Calculated properties

compound	space group	system	functional	remark	top zone-centre optical mode [cm^-1]	experiment
W<sub>2</sub>CuCS<sub>2</sub>	P3m1	-	PET-OMAD-S (machine-learned potential)	without LO-TO splitting	648	-
SrMg<sub>2</sub>Sn<sub>2</sub>	I4/mmm	+1.2% uniaxial strain along [110]	r2SCAN	without LO-TO splitting	249	-
Hg4S3Se	I4/mmm	-	PBEsol	without LO-TO splitting	242	-
Cd3ZnS3Te	R3m	-	vdW-DF	without LO-TO splitting	261	-
ordered SnS<sub>0.2</sub>Se<sub>0.6</sub>Te<sub>0.2</sub>	I4mm	-	PET-OMAD-S (machine-learned potential)	without LO-TO splitting	184	-
chalcopyrite ZnGeAs<sub>2</sub>	-	-3% uniaxial strain along [100], other dimensions held	SevenNet-0 (machine-learned potential)	without LO-TO splitting	234	unstrained ZnGeAs2 (I-42d): highest zone-centre phonon 276 cm⁻¹ (room-temperature micro-Raman)
NbMoSi	P-62m	-	PET-OMAD-S (machine-learned potential)	without LO-TO splitting	453	-
ordered Ba<sub>0.5</sub>Sr<sub>0.5</sub>HfO<sub>3</sub>	R3	-	PBEsol	without LO-TO splitting	663	-